Computed values

GeSb2Te4 (space group R-3m)
functional: r²SCAN
computed VBM–CBM gap: 0.00 eV

CaH12O6Br2 (space group P321)
functional: HSE
computed VBM–CBM gap: 5.58 eV

LiCrPBr (space group P3m1), under biaxial strain of +1.5% in the (0001) plane
functional: GGA-PBEsol
computed VBM–CBM gap: 0.38 eV

TiPBr (space group P-6m2), -1.5% biaxial strain in the (0001) plane
functional: PBE0
remark: doubtful: the step to a band edge, which was taken from another method's bands, may not hold here
computed VBM–CBM gap: 1.50 eV

InScAsI (space group P-6m2), at a pressure of 1 GPa
functional: vdW-DF-C09
computed VBM–CBM gap: 0.00 eV

NaSbF6 (space group Fm-3m)
functional: LDA
computed VBM–CBM gap: 5.41 eV

spinel CdAl2O4 (space group Fd-3m)
functional: PBE0@PBE
computed VBM–CBM gap: 5.13 eV

SnPtS4 (space group P2/m)
functional: GW (G₀W₀@PBE)
computed VBM–CBM gap: 1.52 eV

LuTiSO6 (space group P312)
functional: GGA-PBE
computed VBM–CBM gap: 0.00 eV

orthorhombic tridymite (SiO2) (space group C222_1), ε = +1.5% along [100], all other strain components zero
functional: GGA-PBEsol
computed VBM–CBM gap: 5.57 eV
experiment: unstrained SiO2 (quartz, P3121): band gap 9.0 eV (approximate)

SnReS3Se (space group P3m1), +1.2% uniaxial strain along [0001]
functional: optB86b-vdW
computed VBM–CBM gap: 0.00 eV

GaAlAsSb (space group R3m), keeping the GaAlPSb lattice
functional: GGA-PBEsol
computed VBM–CBM gap: 0.00 eV

InGaN2 (space group P-4m2), under uniaxial strain of +4.5% in the [001] direction
functional: GGA-PBEsol
remark: doubtful: the gap is so narrow that the bands may be crossed or inverted
computed VBM–CBM gap: 0.14 eV
experiment: In0.5Ga0.5N (alloy, wurtzite, P63mc): band gap 1.75 eV (film, 295 K, optical absorption)

FeCoPtNi5 (space group P4/mmm), under uniaxial strain of +2.4% in the [110] direction
functional: GGA-PBEsol
computed VBM–CBM gap: 0.00 eV

Ga5PSb4 (space group P4/mmm)
functional: GGA-PBEsol
computed VBM–CBM gap: 0.00 eV

Bi5SbSe2Te7 (space group P3m1), under biaxial strain of -0.5% in the (0001) plane
functional: LDA
remark: doubtful: the gap is so narrow that the bands may be crossed or inverted
computed VBM–CBM gap: 0.10 eV

TaNb4N5 (space group R-3m), at a pressure of 12 GPa
functional: GGA-PBE
computed VBM–CBM gap: 0.00 eV

zincblende ZnS
functional: LDA
computed VBM–CBM gap: 1.76 eV
experiment: band gap 3.8 eV (zincblende, direct)

GaTaSe4 (space group P2/m)
functional: SCAN
computed VBM–CBM gap: 0.00 eV

PdSi (space group F-43m)
functional: LDA
computed VBM–CBM gap: 0.00 eV
experiment: PdSi (B31, Pnma): band gap 0 eV (a metal, no gap)

VMoSiN (space group R3m), at a pressure of 1.5 GPa
functional: SCAN
computed VBM–CBM gap: 0.00 eV

Mo4SSe7 (space group P3m1), (0001) in-plane biaxial strain of +1.6%, no out-of-plane cell relaxation
functional: HSE06@PBE
computed VBM–CBM gap: 0.99 eV

Zr2TiSiO8 (space group I-4m2), +2% biaxial strain in the (001) plane
functional: r²SCAN
computed VBM–CBM gap: 3.96 eV

4H-Ge (space group P6_3/mmc), (10-10) in-plane biaxial strain of +2.25%, no out-of-plane cell relaxation
functional: GFN1-xTB (tight binding)
computed VBM–CBM gap: 0.00 eV

TiSnS4 (space group Imma), at a pressure of 3 GPa
functional: GGA-PBE
computed VBM–CBM gap: 0.00 eV

AlBAs2 (space group Pmm2)
functional: HSE06@PBE
computed VBM–CBM gap: 0.74 eV

In8Te2Se5S, two-dimensional crystal
functional: PBE+rVV10L
computed VBM–CBM gap: 1.56 eV

In4ScAlAs5N (space group P3m1)
functional: HSE
computed VBM–CBM gap: 0.21 eV

hexagonal InGaO3 (space group P63/mmc)
functional: GW (G₀W₀@PBE)
computed VBM–CBM gap: 2.90 eV
experiment: InGaO3 (β-Ga2O3 type, C2/m): band gap 3.3 eV (approximate)

Cu2WS2Se2 (space group Fmm2), under uniaxial strain of +0.8% in the [010] direction
functional: r²SCAN+rVV10
computed VBM–CBM gap: 1.28 eV

Co2Si-type Ni2Ge
functional: PBEsol+SOC
computed VBM–CBM gap: 0.00 eV

Li2TaSbO6 (space group R3), at a pressure of 6 GPa
functional: HSE06@PBE
computed VBM–CBM gap: 4.96 eV